Computed values

## beta-trisilicon tetranitride(0001), 7.3 Å thick layer
rev-vdW-DF2 results
ionisation energy: 6.02 eV

## wurtzite cadmium monosulfide(10-10), 14.3 Å thick layer
LDA results
ionisation energy: 6.16 eV
expt.: CdS (P63mc): ionisation energy 7.26 eV (photoemission)

## SnSSe [P3m1], two-dimensional crystal, 3-layer slab
PBE+D3 results
remark: doubtful
ionisation energy: 5.97 eV

## Sr2HfTiO6(100) [I4/m], 5.6 Å thick layer
PBEsol results
ionisation energy: 5.36 eV

## ScAlN2(101) [I41/amd], 7.7 Å thick layer
PBEsol results
ionisation energy: 3.41 eV

## Ga2TeSe [R3m], two-dimensional crystal, 3-layer slab
HSE06@PBE results
remark: doubtful
ionisation energy: 4.85 eV

## Ga3AsSb2(11-20) [P3m1], 4.2 Å thick layer
PBE+D3 results
ionisation energy: 4.91 eV

## zinc blende gallium monophosphide(110), 11.7 Å thick layer
PBE+D3(BJ) results
ionisation energy: 5.34 eV
expt.: ionisation energy 5.95 eV ((110) face)

## monoclinic zirconium(IV) oxide(010), 7.9 Å thick layer
PBE results
ionisation energy: 3.72 eV

## Al4P3As(010) [Cm], 3.9 Å thick layer
PBE0@PBE results
ionisation energy: 6.76 eV

## B2AsSb(11-20) [R3m], 8.9 Å thick layer
LDA results
ionisation energy: 5.11 eV

## CdPbSSe(11-20) [R3m], 8.1 Å thick layer
PBE results
ionisation energy: 4.88 eV